First-principles data

compound & space group & system & theory & remark & result & measured \\
\hline
alpha-quartz germanium dioxide(0001) surface & - & 7.6 Å thick & PBE & - & ionization potential 8.20 eV & - \\
1T-PtSe2 & P-3m1 & sheet, 2 layers & rev-vdW-DF2 & - & electron affinity 4.75 eV & - \\
ordered Sn$_{0.25}$Si$_{0.25}$Ge$_{0.5}$ & R3m, rhombohedral & indium-for-tin substitution (InSn), 1 of 7 replaced & PBEsol & - & density of states within about 0.4 eV of the Fermi level 0.128 states/eV per atom & - \\
AlB$_3$Sb$_3$As & R3m, rhombohedral & - & PBEsol+D3 & doubtful: it includes the strain energy of another functional's geometry & formation energy 0.36 eV/atom & - \\
Nb$_3$TaN$_4$Br$_4$ & P3m1, trigonal & - & LDA & - & formation energy -0.99 eV/atom & - \\
barium copper phosphide BaCuP & P6$_3$/mmc, hexagonal & - & PW91 & - & density of states within about 0.4 eV of the Fermi level 0.204 states/eV per atom & - \\
MoWGe$_2$Si$_2$(110) surface & C2/m, monoclinic & 6.0 Å thick & PBEsol & - & work function 4.94 eV & - \\
ordered W$_{0.75}$Mo$_{0.25}$Se$_2$ & Pmm2, orthorhombic & neutral vacant selenium site (VSe) (site 1 of 4), supercell size: 24 atoms & HSE06 & - & calculated widest gap near the Fermi level 1.071 eV; calculated gap between filled and empty levels 1.071 eV & - \\
rosiaite (lead metaantimonate) & - & (11$\bar{2}$0)-oriented surface, 5.4 Å thick & HSE06@PBE & - & ionization potential 8.05 eV & - \\
ordered Hf$_{0.5}$Ti$_{0.5}$Si(010) surface & P2$_1$/m, monoclinic & 5.5 Å thick & PBEsol & - & work function 4.04 eV & - \\
CsRb & P4/mmm & (100) surface, 10.4 Å film & PBE & - & density of states within about 0.2 eV of the Fermi level 1.099 states/eV per atom & - \\
yttrium scandium indium nitride YScInN$_3$ & P3m1, trigonal & (11$\bar{2}$0)-oriented surface, 6.6 Å thick & r2SCAN & - & electron affinity 2.69 eV & - \\
Si$_4$GeC$_3$ & P$\bar{4}$3m, cubic & nitrogen-for-carbon substitution (NC), 1 of 12 replaced & PBEsol+D3(BJ) & - & density of states within about 0.4 eV of the Fermi level 0.069 states/eV per atom & - \\
GaVC2 & P1 & Ge substituting for Ga (site 5 of 5), 1 in 10 & PET-OMat-S (machine-learned potential) & - & substitution energy -0.53 eV & - \\
cubic PtBaAs(001) surface & - & 13.6 Å thick & PBE & - & density of states within about 0.2 eV of the Fermi level 0.453 states/eV per atom & - \\
kalsilite (AlKSiO$_4$) & P6$_3$, hexagonal & neutral interstitial aluminum (Al$_{\mathrm{i}}$), supercell size: 42 atoms & PBEsol & - & largest shift of a host atom 2.466 Å & - \\
NiPtGeSi(010) surface & P2$_1$/m, monoclinic & 7.1 Å thick & PW91 & - & calculated band gap 0.00 eV & - \\
monoclinic gallium telluride & - & isolated sheet, 2 monolayers & HSE06@PBE & - & ionization potential 5.20 eV & GaTe (C2/m): ionisation energy 4.95 eV \\
Ti-Ta compound TiTa & Cmmm, orthorhombic & (100)-oriented surface, 4.9 Å thick & PBEsol & - & mean distance to the nearest neighbour 2.723 Å; distance between the film's outermost nuclei 3.036 Å; shortest distance between two atoms 2.707 Å & - \\
MgCuO₂ & Pmn2₁, orthorhombic & (100)-oriented surface, slab thickness = 8.3 Å & PBEsol & - & mean distance to the nearest neighbour 1.894 Å; distance between the film's outermost nuclei 6.931 Å; shortest distance between two atoms 1.805 Å & - \\
Ni$_4$La$_2$SiGe$_3$ & Amm2, orthorhombic & - & PBEsol & - & energy of mixing from LaNi2Ge2 and LaNi2Si2 in the I4/mmm structure -2.571 meV/atom & - \\
Li$_2$Na$_2$B$_2$O$_5$ & P1, triclinic & - & PBE & - & electron effective mass 0.59 m_e & - \\
Co2ZrSi2 & I4/mmm & (100) surface, 5.6 Å film & PBEsol & - & work function 4.56 eV & - \\
CsTlI2Br & P4/mmm & - & MACE-MPA-0 (machine-learned potential) & - & elastic Debye temperature 92.05 K & - \\
tantalum iron bismuth antimonide Ta$_2$Fe$_2$BiSb & P$\bar{4}$m2, tetragonal & - & r2SCAN & - & calculated band gap 1.06 eV & - \\
alpha-diplatinum silicide & - & - & PBEsol & - & density of states within about 0.2 eV of the Fermi level 0.252 states/eV per atom; mean Fermi velocity 10.58 10⁵ m/s & - \\
ordered Mg$_{0.5}$Zn$_{0.5}$Se & R3m, rhombohedral & neutral interstitial zinc (Zn$_{\mathrm{i}}$), supercell size: 28 atoms & HSE06@PBE & - & calculated widest gap near the Fermi level 1.586 eV; calculated gap between filled and empty levels 1.285 eV & - \\
Ti-Ta-W compound TiTa$_2$W$_3$ & P2/m, monoclinic & (100)-oriented surface, 11.2 Å thick & PBE & - & density of states within about 0.2 eV of the Fermi level 1.171 states/eV per atom & - \\
ordered Cd$_{0.25}$Zn$_{0.75}$O & P3m1, trigonal & nitrogen-for-oxygen substitution (NO) (site 3 of 8), 1 of 24 replaced & r2SCAN+rVV10 & - & net spin moment of the cell 0.964 μB; largest spin moment on one atom 0.355 μB & - \\
tantalum tungsten sulfide TaWS$_4$ & Cm, monoclinic & isolated sheet, 1 ML & PBE+D3(BJ) & - & formation energy -0.96 eV/atom & - \\
In4Se3S & P3m1 & Ge substituting for In (site 1 of 4), 1 in 16 & PBE+D3(BJ) & - & lattice constant a 3.997 Å; lattice constant c 16.42 Å; mean distance from the doped site to its 4 nearest neighbours 2.618 Å; change in volume per atom -0.328 % & - \\
GaS & P-6m2 & - & HSE06@PBE & - & calculated band gap 2.36 eV & GaS (beta polytype, hexagonal, P63/mmc): band gap 2.59 eV (77 K) \\